1. Ge2Si3 (space group No. 44): LDA theoretical smallest direct gap 0.358 eV
2. LaTaO4 (space group No. 65): PBEsol electron effective mass 0.79 m0
3. Mn6AlSi (space group No. 200): PBE electronic density of states near the Fermi level (within about 0.2 eV) 1.398 states/eV per atom, spin polarization ratio near the Fermi energy 33.30 %, largest atomic spin magnetic moment 0.503 μ_B
4. LuMnHg2 (space group No. 123), (100)-plane biaxial strain: -2%: MACE-MPA-0 (machine-learned potential) E(ε) − E(0) 2.916 meV atom⁻¹, avg. in-plane stress (+ = tension) -0.933 GPa
5. Ti3VO8 (space group No. 12): SevenNet-l3i5 (machine-learned potential) (remark: without LO-TO splitting) highest phonon wavenumber at q = 0 (without LO–TO splitting) 753 1/cm
6. MgAl2HfO6 (space group R32): r2SCAN mass per unit volume 6.261 g/cm³, avg. NN distance r_NN 1.904 Å, length of lattice vector a 5.098 Å, c lattice constant 12.47 Å, ⟨d⟩ from the Mg site to its 12 NNs 2.578 Å
7. GeBi2Te4, 2D slab: PBEsol (remark: without LO-TO splitting) highest phonon wavenumber at q = 0 (without LO–TO splitting) 181 1/cm
8. Pt5TlSi (space group No. 123), (001)-plane biaxial strain: +0.75%: AM05 electronic density of states near the Fermi level (within about 0.2 eV) 0.495 states/eV per atom
9. gupeiite (Fe3Si), at the lattice parameters of Fe3Ga: r2SCAN magnetization M 1.70 μB/atom [experimental value: unstrained Fe3Si (Fm-3m): saturation moment per atom = 1.2 μB (saturation magnetization)]
10. CoPd3Ni2 (space group No. 12), -4.5% axial strain along [001] at fixed cross-section: LDA avg. NN distance r_NN 2.481 Å, minimum first-shell coordination distance d_min of Pd 2.480 Å, maximum distance from Pd to its first-shell neighbors 2.627 Å
11. PbTe, 2D slab: PBEsol avg. NN distance r_NN 2.988 Å, vertical height h between the lowest and highest atoms 3.315 Å, length of lattice vector a 4.546 Å, ⟨d⟩ from the Te site to its 5 NNs 3.182 Å
12. CoNi3Ge2Si2 (space group No. 6), (010)-plane biaxial strain: +1.6%: PBE maximum distance from Si to its first-shell neighbors 2.791 Å, strain along the (010) plane normal -2.482 %
13. BaCa3O4 (space group C2/m), -2.25% biaxial strain in the (010) plane: PBEsol length of lattice vector a 11.37 Å, b-axis lattice constant 3.540 Å, c lattice constant 6.046 Å, mass per unit volume 4.460 g/cm³, avg. NN distance r_NN 2.350 Å, minimum first-shell coordination distance d_min of Ba 2.571 Å
14. InGa7Se4S4 (space group No. 8), uniaxial strain ∥ [010]: +2%: PET-OMAD-S+D3(BJ) (machine-learned potential) mean atomic volume 22.4 Å3/atom
15. Mg5S4Te (space group No. 119): vdW-DF-cx theoretical smallest direct gap 2.099 eV
16. RuWO5 (space group No. 107): PBE electronic density of states near the Fermi level (within about 0.2 eV) 0.557 states/eV per atom, spin polarization ratio near the Fermi energy -14.49 %, largest atomic spin magnetic moment 0.659 μ_B
17. Cu2GeSTe2 (space group No. 156): PBEsol E_form -0.05 eV atom⁻¹
18. In5Sn (space group R32), -2% biaxial strain in the (0001) plane: r²SCAN+rVV10+SOC (remark: doubtful: the k-mesh, or the interpolation on it, may be too coarse) electronic density of states near the Fermi level (within about 0.2 eV) 0.501 states/eV per atom
19. TiRh3 (space group Pm-3m): PBEsol mean atomic volume 13.7 Å3/atom [experimental value: volume = 13.96 Å³/atom (diffraction)]
20. Y8O8STe3 (space group No. 123): PBEsol harmonic mean of the directional hole effective masses 0.465 m0
21. ZnSnO3 (space group No. 12), uniaxial strain ∥ [001]: -1.5%: rigid-ion Morse (force field) mean atomic volume 12.1 Å3/atom
22. Al4P3N (space group No. 215): PBE electron effective mass 0.21 m0
23. VSn4S9Se (space group No. 156): LDA magnetization M 0.07 μB/atom
24. ScTaO4 (space group No. 119): r2SCAN harmonic mean of the directional hole effective masses 1.732 m0